DFT results

PET-OMat-S+D3(BJ) (machine-learned potential) gives Pb_Al in Sc₂GaAlO₆ (R3) (1 in 4) a ΔE_sub of 6.95 eV.

DFT (PBEsol) predicts that LiSr₃AsO₆ (R3̄c) has a harmonic average of the effective mass of holes over crystal directions of 1.984 m_0, a Hill shear modulus of 59.71 GPa, a polycrystalline Young's modulus (Hill) of 151.4 GPa, an elastic stiffness coefficient c11 of 213.1 GPa, an elastic stiffness coefficient c12 of 82.28 GPa and an elastic stiffness coefficient c13 of 49.82 GPa.

MACE-MPA-0 (machine-learned potential) gives KRb₃Pd₆Te₈ (C2) a V/N of 31.7 Å^3/atom.

DFT (PBEsol) predicts that the (110) surface of Ba₂AgSb (Fm3̄m) (11.6 Å film) has a calculated minimum direct band gap of 0.416 eV.

DFT (PBE) predicts that the (100) surface of MgZn₂O₃ (C2) (14.5 Å film) has a surface energy per unit area of 1.24 J/m2.

DFT (PBE) gives WMoN₂ (P3m1) an average DOS within approximately ±0.2 eV of the Fermi level of 0.636 states/eV per atom and an average Fermi velocity of 3.714 10⁵ m/s.

PBE+D3(BJ) gives a sheet of NbWSe4 (C2/m) (2 layers) an average distance from each atom to its closest neighbor of 2.548 Å, a thickness excluding van der Waals radii of 9.780 Å and a mean interlayer d-spacing of 6.322 Å.

optB88-vdW predicts that a two-dimensional (2D) nanosheet of 1T-PtSe₂ (1 layer) has a calculated minimum direct band gap of 1.576 eV.

DFT (PBE) gives the (11-20) surface of TaWN2 (P3m1) (4.5 Å film) a work function Φ of 3.52 eV.

DFT (LDA) gives the (112̄0) surface of TaN (P6̄m2) (4.4 Å film) a surface energy per unit area of 3.70 J/m2.

DFT (PBE) gives the (110) surface of Fe4Ni (I4/m) (13.5 Å film) an average distance from each atom to its closest neighbor of 2.449 Å, a distance between the top and bottom atomic planes of the slab of 12.44 Å and a separation of the closest pair of atoms of 2.418 Å.

revPBE+D3(BJ) predicts that BAlAs₂ (P4̄m2) has a calculated widest DOS gap near the Fermi level EF of 0.644 eV and a calculated electronic gap between occupied and empty levels of 0.644 eV.

DFT (PBE) predicts that a neutral Ge-on-Si antisite (site 1 of 2) in GeSi2N4 (Cc) (28-atom cell) has an average outward breathing displacement of the defect's nearest neighbours of 0.098 Å and a maximum displacement of a host atom from its unrelaxed position of 0.103 Å.

DFT (PBE) predicts that α-NiS has a lattice parameter a of 3.450 Å, a lattice parameter c of 5.190 Å, a crystal density of 5.636 g/cm3, an average distance from each atom to its closest neighbor of 2.377 Å and a separation of the closest pair of atoms of 2.377 Å. In experiments on it, a = 9.62 Å (β, hexagonal) and the density is 5.5 g/cm³ (NiAs type).

DFT (PBE) predicts that the (100) surface of Cd₃SSeTe (Imm2) (8.9 Å film) has an EA of 4.27 eV.

HSE03 gives the (010) surface of SnO₂ (Pbca) (9.7 Å film) a calculated minimum direct band gap of 3.078 eV. When SnO2 (P42/mnm) is measured, the band gap is 3.6 eV (n-type).

DFT (PBEsol) predicts that neutral Hᵢ in MgZnO₂ (R3̄m) (28-atom cell) has a maximum displacement of a host atom from its unrelaxed position of 0.223 Å.

DFT (PBE) gives CoAg (R3̄m) a net magnetization of 0.83 μB/atom.

DFT (r2SCAN) gives neutral Vac_Ti (site 1 of 2) in Ti₄VCrC₄ (C2/m) (30-atom cell, from the pure elements) (remark: doubtful: it includes the strain energy of another functional's geometry) a formation energy E_f of 4.06 eV.

MACE-MPA-0 (machine-learned potential) predicts that the (112̄0) surface of CoCuSi₄ (R3̄m) (3.9 Å film) has a surface energy per unit area of 1.05 J/m2.

revPBE gives Sc_Ti in TiSi (Cmmm) (1 in 16) an average DOS within approximately ±0.4 eV of the Fermi level of 0.615 states/eV per atom.

DFT (PBE) gives the (0001) surface of Pd₂In₃ (P3̄m1) (5.6 Å film) a surface energy per unit area of 0.76 J/m2.

PBE+D3(BJ) gives NbMoS₄ (P6̄m2) a lattice parameter a of 3.224 Å and a lattice parameter c of 11.97 Å.

DFT (r2SCAN) predicts that fcc La (Fm-3m) has an average DOS within approximately ±0.2 eV of the Fermi level of 1.810 states/eV per atom and an average Fermi velocity of 4.146 10⁵ m/s.

DFT (r2SCAN) predicts that the (001) surface of WMo (Imma) (9.0 Å film) (remark: doubtful) has an average DOS within approximately ±0.2 eV of the Fermi level of 0.778 states/eV per atom.

DFT (PBE) gives vanadium at the Ta position in TaNb₃C₃ (R3m) (1 in 4) an average DOS within approximately ±0.4 eV of the Fermi level of 0.411 states/eV per atom.

DFT (PBEsol) gives the (100) surface of SnGeO₄ (Cmmm) (6.5 Å film) an EA of 7.02 eV.

HSE06@PBE predicts that zinc-blende CdS (F-43m) has a calculated band gap Eg of 1.92 eV. Experimentally, CdS (F-43m) has a band gap of 2.41 eV (cubic).

PET-OMAD-S (machine-learned potential) gives zinc-blende SiGe a V/N of 21.2 Å^3/atom.

DFT (LDA) predicts that a slab cut parallel to the (010) plane of HfVO₄ (about 13 Å thick ({110} on the underlying tetragonal axes)) has a work function Φ of 5.17 eV.

PET-OMAD-S+D3(BJ) (machine-learned potential) gives the (112̄0) surface of MgZn₃S₂Te₂ (P3m1) (6.3 Å film) a surface energy per unit area of 0.61 J/m2.

hybrid DFT (HSE06) predicts that FeSi-type CoGe (remark: doubtful: the step to a band edge, which was taken from another method's bands, may not hold here) has a calculated band gap Eg of 0.00 eV. Experiment gives CoGe (P213) a band gap of 0 eV (metallic, no gap).